- sodium gadolinium oxide (Na4Gd2O5) in I4/mmm, #139: r²SCAN total magnetic moment per atom 0.00 μB/atom
- lithium manganese tin oxide (Li2MnSnO4) in P2/c, #13: r²SCAN+U volume 10.4 Å^3/atom
- calcite-type scandium orthoborate: HSE06 calculated minimum direct band gap 6.29 eV, volumetric mass density 3.44 g/cc, energy relative to the most stable decomposition products -20 meV atom⁻¹ [experiment: density 3.45 g/cm³ (calcite type)]
- GaZr4Se8 in F-43m: PBE total magnetic moment per atom 0.00 μB/atom
- Pb2CdO2Br2 in C2/m, #12: r²SCAN+rVV10 volumetric mass density 7.46 g/cc, energy relative to the most stable decomposition products -30 meV atom⁻¹, E_coh 3.58 eV per atom
- magnesium cadmium tungsten oxide (MgCd2WO6) in R3, #146: r²SCAN r2SCAN-calculated ε_inf 4.68
- barium uranium titanium nitride (BaU2TiN5) in Immm, #71: r²SCAN ΔEf -1.58 eV per atom
- potassium platinum carbide (K2PtC2) in P6_3/mmc, #194: r²SCAN volume 23.4 Å^3/atom
- CsCuTiSe3 in Cmc21: r²SCAN volume 26.3 Å^3/atom
- cesium iron titanium oxide (CsFeTiO4) in F-43m, #216: r²SCAN+U volumetric mass density 3.30 g/cc, energy relative to the most stable decomposition products 28 meV atom⁻¹
- Sr-Mg-Au compound SrMgAu2 in Fm-3m, #225: PBE volume 23.9 Å^3/atom
- (H3O)Cl·H2O in Cm, #8, NM calculation: optB86b-vdW volume 9.6 Å^3/atom [experiment: H5ClO2 (P21/c): volume 9.90 Å³/atom (diffraction)]
- Ni5Si2B in I4/mcm, #140: r²SCAN total magnetic moment per atom 0.00 μB/atom
- CuAu-ordered copper aluminum sulfide: HSE06 with spin-orbit coupling HSE06 direct–fundamental gap difference including SOC 0.00 eV, decrease in the HSE06 bandgap on including SOC 0.02 eV
- cobalt hydride (Co5H3) in C2/m, #12: r²SCAN total magnetic moment per atom 0.97 μB/atom
- bismuth cadmium oxide (Bi2CdO6) in P-31m, #162: HSE06 calculated minimum direct band gap 1.61 eV
- NaRhGe in I4/mmm: r²SCAN ΔEf -0.29 eV per atom
- Ba3SiO4I2 in P-1, #2: PBE volume 27.4 Å^3/atom
- barium difluoride in P6_3mc, #186: PBE total magnetic moment per atom 0.00 μB/atom
- LiMn(O2)(PO4) in C2/m, #12: r²SCAN+U total magnetic moment per atom 0.33 μB/atom
- Ti6Ag2Zn in I4/mmm, no spin: r²SCAN bulk modulus K 122 GPa
- alpha-molybdenum(III) chloride in C2/m, #12: r²SCAN+D4 largest atomic magnetic moment 1.66 μB, volume magnetization μ0M 0.00 T, min(E_non-FM) − EFM -209 meV per magnetic atom
- chromium molybdenum fluoride (CrMoF6) in Fm-3m, #225: r²SCAN ΔEf -2.83 eV per atom
- rubidium aluminum fluoride (Rb3AlF6) in I4/m, #87: r²SCAN total magnetic moment per atom 0.00 μB/atom
- Zr-Al compound ZrAl in P4/mmm, #123: r²SCAN volumetric mass density 5.10 g/cc, energy relative to the most stable decomposition products 63 meV atom⁻¹, E_coh 5.12 eV per atom, D(EF) 0.68 per eV per atom [experiment: ZrAl (Cmcm): density 5.02 g/cm³ (X-ray density, Guinier X-ray diffraction)]
- sodium lead lanthanum oxide (NaPbLaO4) in Pmc2_1, #26: r²SCAN volume 14.8 Å^3/atom
- BaMnSbAs in Imm2, #44: r²SCAN+rVV10 total magnetic moment per atom 0.00 μB/atom
- Zr5Ge3 in P63/mcm: r²SCAN total magnetic moment per atom 0.00 μB/atom
- Sc-Pt-Be compound ScPtBe in Pnma, #62, NM calculation: r²SCAN ΔEf -0.97 eV per atom
- NiPt6Cu in Fm-3m: r²SCAN volumetric mass density 18.72 g/cc, E_coh 5.44 eV per atom, D(EF) 1.04 per eV per atom
- sodium lanthanum technetium hydride (NaLaTcH7) in P-42_1m, #113: r²SCAN ΔEf -0.43 eV per atom
- Zr3TiFe8 in R3m: r²SCAN largest atomic magnetic moment 2.53 μB, volume magnetization μ0M 0.94 T, unsigned degree of spin polarisation at EF 4 %